Simulation summary

## orthorhombic Cs$_5$TcO$_4$F$_2$ in Amm2
r2SCAN+rVV10 results
volume per atom: 25 Å³/atom

## BaFeF5 in P21/c
r2SCAN+U results
volume per atom: 15 Å³/atom
experiment: volume 15.30 Å³/atom (diffraction)